Calculated properties

EAM (force field) gives ZrCu (Pm3̄m) a volume per atom of 16.2 Å³ per atom.
MGGAC predicts that Pr2SeH4 (R-3m) has a net magnetization of 0.57 μ_B/atom.
PBEsol gives B2 VRu (Pm-3m) a volume per atom of 13.2 Å³ per atom. Experiment gives it a volume of 13.50 Å³/atom (diffraction).
vdW-DF3-opt2 predicts that Ni₂Ru₅Ge₄ (P3m1) has a DOS near E_F (about ±0.4 eV) of 0.786 states/eV per atom.
MEAM (force field) gives NiV₃ (Pm3̄n) (-1% uniaxial deformation along [111]) a strain-induced change in total energy of 0.341 meV/atom and a tension-positive uniaxial stress of -0.823 GPa.
mBEEF gives monoclinic AgCNS (+3% uniaxial deformation along [100]) a calculated E_g of 2.83 eV. Measurements on AgCNS (C2/c) find a band gap of 3.4 eV (powder, nanostructure, diffuse reflectance).
HSE06+D3(BJ) gives NbW3S5Te3 (P3m1) a calculated E_g of 0.00 eV.
PBEsol gives HfZr2Mn3 (P-3m1) (no spin) an energy referenced to the solution from a ferromagnetic initial guess of 13.22 meV per Mn atom.
rev-vdW-DF2 gives In₂Mg₂S₃Te₂ (P3̄m1) an average electron effective mass of 0.30 m₀.
HISS gives V₂U (P6/mmm) a DOS near E_F (about ±0.2 eV) of 0.801 states/eV per atom and an average electron speed at the Fermi level of 4.482 10⁵ m/s.
PET-OMat-S (machine-learned potential) gives La4Y2Si3Se3 (C2/m) a Voigt–Reuss–Hill shear modulus of 32.28 GPa, a Hill-averaged Young's modulus of 81.98 GPa, a VRH Poisson's ratio of 0.270, a speed of sound (longitudinal, polycrystalline) of 4.437 km s⁻¹, a transverse wave speed c_T in a polycrystalline solid of 2.490 km s⁻¹ and a θ_D from the mean sound velocity of 271.6 K.
PBEsol gives AuSr₂AsO₆ (C2/m) a calculated minimum direct band gap of 1.675 eV.
PBEsol predicts that ZrNb4N5 (C2/m) has a volume per atom of 10.8 Å³ per atom.
r²SCAN gives ReUB₃ (P6₃/mmc) (+2.4% uniaxial deformation along [112̄0]) a lowest zone-centre optic mode frequency (negative when imaginary) of 120.4 cm^-1.
HSE06 predicts that PtFe₃O (Pm3̄m) (parallel magnetic moments) has a calculated E_g of 0.00 eV.
SevenNet-l3i5 (machine-learned potential) gives spinel CdIn2O4 (Fd-3m) (at 12 GPa) a volume per atom of 13.4 Å³ per atom. Experimentally, CdIn2O4 (Fd-3m) at ambient pressure has a volume of 13.75 Å³/atom (diffraction).
HSE06 gives SiC (P4̄m2) (remark: doubtful: it includes the strain energy of another functional's geometry) a formation energy from the elements of 0.61 eV/atom. When SiC (3C, F-43m) is measured, the formation enthalpy is -66.9 kJ/mol (300 K).
PBEsol+DMFT predicts that GaFeMnMo (F4̄3m) has a largest local d moment surviving at long times in the paramagnet of 0.148 μB, a largest instantaneous d-shell moment m_inst of 1.914 μB and a QP mass enhancement of 1.323.
HSE06+D3 predicts that CuH₄WNTe₄ (I4̄) has a calculated minimum direct band gap of 1.407 eV.
PBEsol gives rhombohedral Bi (R3̄m) (+1.5% axial strain along [112̄0] at fixed cross-section) (remark: doubtful: the k-mesh, or the interpolation on it, may be too coarse) a DOS near E_F (about ±0.2 eV) of 0.106 states/eV per atom.
PET-OMat-S (machine-learned potential) predicts that TiPdNi2Ge2 (P4mm) has a bulk modulus of 151 GPa.
PBEsol gives Al₅Ni₂IrCo₂ (Amm2) a formation energy from the elements of -0.69 eV/atom.
r²SCAN gives HgCd₆S₇ (R3m) a mass density of 5.103 g/cm³, an average nearest-neighbor distance ⟨d_NN⟩ of 2.549 angstrom, a cell length a of 4.167 angstrom, a cell parameter along the c axis of 71.38 angstrom and an average distance from the S site to its 4 nearest neighbors of 2.551 angstrom.
PBEsol gives Ta2TiMo5 (I4/mmm) a bulk modulus of 242 GPa.